We ran r²SCAN+rVV10 on BeMgSe2 in I-42d and found that its mean atomic volume is 21.1 Å^3/atom.
When In2P2Sr in P6_3/mmc is calculated with r²SCAN+rVV10, the mean atomic volume is 26.1 Å^3/atom. Experimentally, it has a volume of 25.86 Å³/atom (90 K, diffraction).